When Ti2AlN [R3m] is calculated with DFT-LDA, the density of states within about 0.4 eV of the Fermi energy is 0.458 states/eV per atom.

When PbSnS2 [P4/mmm, no. 123] is calculated with DFT (PBEsol), the volume per atom is 24.8 Å3/atom.

We ran HSE06+D3 on an ultrathin sheet of SiSe2 [P-4m2, no. 115] (N = 3 layers) and found that its E_vac − E_VBM is 5.44 eV.

We ran sX-LDA on substitutional Au on the Mg site (Au_Mg) in chalcopyrite MgSiAs2 (1/16 substitution) and found that its calculated max. energy gap near EF is 0.971 eV, its total spin magnetic moment of the cell is 1 Bohr magnetons and its largest local spin magnetic moment μ_spin is 0.122 Bohr magnetons. Measurements on undoped MgSiAs2 (I-42d) find an optical gap of 1.83 eV (at an unstated temperature).

When a (11-20)-oriented surface of Ti4GaSn [P-6m2, no. 187] (9.2 Å thick film) is calculated with r2SCAN meta-GGA, the mean NN distance is 2.700 Å, the vertical distance between the film's topmost and bottommost nuclei is 7.973 Å and the minimum atomic pair distance r_min is 2.628 Å.

When a (110)-oriented surface of Mg2Ga2Al3 [C2/m, no. 12] (11.2 Å thick film) is calculated with HSE06 hybrid DFT (remark: doubtful: it includes the strain energy of another functional's geometry), the E_surf is 0.94 J m⁻².

When the neutral Sb self-interstitial (Sb_i) in CsKSb3 [Fmmm, no. 69] (supercell size: 30 atoms, reference: pure elements) is calculated with HSE06 hybrid DFT (remark: doubtful: it includes the strain energy of another functional's geometry), the defect formation enthalpy ΔHf is 0.92 eV.

When CdZn5S5Se [Cm, no. 8] is calculated with HSE06 hybrid DFT, the calculated max. energy gap near EF is 2.458 eV and the calculated E_LUMO − E_HOMO is 2.458 eV.